{"compound": "Cr3C2", "space_group": "R-3c", "method": "SG4", "atomic volume [Å^3/atom]": 9, "observed": "Cr3C2 (Pnma): volume 8.98 Å³/atom (diffraction)"}
{"compound": "In3ZnBa", "space_group": "I4mm", "method": "DFT-PBEsol", "atomic volume [Å^3/atom]": 26}
{"compound": "Ga3AlP2As2", "space_group": "Fmm2", "method": "DFT-r2SCAN", "atomic volume [Å^3/atom]": 21}
{"compound": "Ni3Pt2Co2", "space_group": "C2/m", "method": "MACE-MPA-0 (machine-learned potential)", "atomic volume [Å^3/atom]": 13}
{"compound": "Mo6W3NbTa2", "space_group": "Immm", "method": "DFT-r2SCAN", "atomic volume [Å^3/atom]": 16}
{"compound": "Cd2Sc2AlMg3", "space_group": "Immm", "method": "DFT-r2SCAN", "atomic volume [Å^3/atom]": 21}
{"compound": "Cr2V5Ti", "space_group": "I4/mmm", "method": "DFT-HSE06", "atomic volume [Å^3/atom]": 13}
{"compound": "Si4GeSn3", "space_group": "Cm", "method": "DFT-r2SCAN", "atomic volume [Å^3/atom]": 26}
{"compound": "TiZrHfCo6Si6", "space_group": "Fmm2", "method": "DFT-r2SCAN", "atomic volume [Å^3/atom]": 13}
{"compound": "WNbTaHfSi2", "space_group": "Cm", "method": "r2SCAN+D3(BJ)-ATM", "atomic volume [Å^3/atom]": 16}
{"compound": "Mn6BSiGe", "space_group": "P-6", "method": "DFT-PBEsol", "atomic volume [Å^3/atom]": 11}
{"compound": "Ga2Li2S2TeSe", "space_group": "P1", "method": "PET-OMat-S (machine-learned potential)", "atomic volume [Å^3/atom]": 24}
{"compound": "SrCa3Ag8Al8", "space_group": "I4mm", "method": "DFT-PBEsol", "atomic volume [Å^3/atom]": 20}
{"compound": "Sn4Zn4Ca2SrBa", "space_group": "C2/m", "method": "DFT-r2SCAN", "remark": "doubtful: it relaxed to a cell whose proportions differ from the given one's by over 8%", "atomic volume [Å^3/atom]": 27}
{"compound": "Zr3N2", "space_group": "R3m", "method": "DFT-PBEsol", "atomic volume [Å^3/atom]": 14}
{"compound": "Cd5STe2Se2", "space_group": "Cm", "method": "DFT-r2SCAN", "atomic volume [Å^3/atom]": 25}
{"compound": "Ga8Pt6Si", "space_group": "R-3", "method": "DFT-PBEsol", "atomic volume [Å^3/atom]": 16}
{"compound": "Li3PS3O", "space_group": "Cm", "method": "DFT-r2SCAN", "atomic volume [Å^3/atom]": 17}
{"compound": "Cd4HgS4Te", "space_group": "Imm2", "method": "PET-OMat-S (machine-learned potential)", "atomic volume [Å^3/atom]": 28}
{"compound": "Al8Pt2Rh5Ir", "space_group": "Fmmm", "method": "DFT-HSE06", "atomic volume [Å^3/atom]": 13}
{"compound": "AuAgK2Te2", "space_group": "P-6m2", "method": "DFT-PBEsol", "atomic volume [Å^3/atom]": 31}
{"compound": "TiWB2", "space_group": "Pmc21", "method": "DFT-r2SCAN", "atomic volume [Å^3/atom]": 10}
{"compound": "In2Ag3Ca2", "space_group": "C2/m", "method": "PET-MAD-S 1.6 (machine-learned potential)", "atomic volume [Å^3/atom]": 24}
{"compound": "Cd2Si", "space_group": "Fm-3m", "method": "SCAN", "atomic volume [Å^3/atom]": 22}
{"compound": "Ga4Co5Cr", "space_group": "P4/mmm", "method": "DFT-PBEsol", "atomic volume [Å^3/atom]": 11}
{"compound": "CuCoC8N12", "space_group": "Cmmm", "method": "r2SCAN+rVV10", "remark": "not the ground state", "atomic volume [Å^3/atom]": 14}
{"compound": "Nb2WGe2", "space_group": "P4/mbm", "method": "DFT-r2SCAN", "atomic volume [Å^3/atom]": 16}
{"compound": "Sc6RuIr4", "space_group": "Immm", "method": "DFT-HSE06", "atomic volume [Å^3/atom]": 18}
{"compound": "Na3Cu3P2S8", "space_group": "P1", "method": "DFT-r2SCAN", "atomic volume [Å^3/atom]": 20}
{"compound": "Ni2Pd8Fe", "space_group": "C2/m", "method": "EAM (force field)", "atomic volume [Å^3/atom]": 14}
{"compound": "β-GaAgO2", "method": "DFT-HSE06", "atomic volume [Å^3/atom]": 14, "observed": "volume 13.59 Å³/atom (293 K, diffraction)"}
{"compound": "Zn7Ti3Sc3", "space_group": "R3m", "method": "DFT-PBEsol", "atomic volume [Å^3/atom]": 16}